First-principles data

Ta2YCaO3N3 [R3, #146], gap: G0W0, wavelength: 589, thickness: 500; G₀W₀@r²SCAN; theoretical band gap by G0W0 to which the spectrum is moved: 3.25 eV
AlSbO4 (aluminum antimonate) [P-42_1m, #113]; G₀W₀@r²SCAN; theoretical band gap by G0W0 to which the spectrum is moved: 2.62 eV; theoretical band gap by G0W0: 2.62 eV
Mg5Ca3LiP5S [P3m1, #156]; G₀W₀@r²SCAN; theoretical band gap by G0W0 to which the spectrum is moved: 2.57 eV; theoretical band gap by G0W0: 2.57 eV
LiInTe2 (lithium indium telluride) [Pmc2_1, #26], gap: G0W0, wavelength: 589, thickness: 500; G₀W₀@r²SCAN; theoretical band gap by G0W0 to which the spectrum is moved: 2.24 eV; vs observed: LiInTe2 (tetragonal, I-42d): band gap 1.5 eV (direct)
Mg18LuLiSe16S4 [P3m1, #156], gap: G0W0, wavelength: 490, thickness: 500; G₀W₀@r²SCAN; theoretical band gap by G0W0 to which the spectrum is moved: 1.67 eV
TaDyN2S [P3m1, #156]; G₀W₀@r²SCAN (remark: 4f levels left out); theoretical band gap by G0W0 to which the spectrum is moved: 1.79 eV; theoretical band gap by G0W0: 1.79 eV
InGa3As4 [P-43m]; G₀W₀@r²SCAN; theoretical band gap by G0W0 to which the spectrum is moved: 1.04 eV; theoretical band gap by G0W0: 1.04 eV; vs observed: In0.25Ga0.75As (alloy, F-43m): band gap 1.18 eV (film, strained on GaAs, optical measurement)
AlSb (aluminum antimonide); G₀W₀@r²SCAN; theoretical band gap by G0W0 to which the spectrum is moved: 1.99 eV; vs observed: band gap 1.58 eV (sphalerite, 300 K, indirect)
Ni7O8 [Fm-3m], gap: G0W0, wavelength: 589, thickness: 500; G₀W₀@r²SCAN (remark: by VASP); theoretical band gap by G0W0 to which the spectrum is moved: 2.08 eV
Mg3P2 (magnesium phosphide) [P-3m1, #164]; G₀W₀@r²SCAN; theoretical band gap by G0W0 to which the spectrum is moved: 2.27 eV; theoretical band gap by G0W0: 2.27 eV; vs observed: Mg3P2 (Ia-3): band gap 1.6 eV (approximate value)
c-boron arsenide; G₀W₀@r²SCAN; theoretical band gap by G0W0 to which the spectrum is moved: 2.06 eV; theoretical band gap by G0W0: 2.06 eV; vs observed: band gap 1.82 eV (cubic (zinc blende), single crystal, 300 K, UV-visible absorption)
ordered Mg0.4Cd0.6Se [I-4m2, #119]; G₀W₀@r²SCAN; theoretical band gap by G0W0 to which the spectrum is moved: 2.68 eV; theoretical band gap by G0W0: 2.68 eV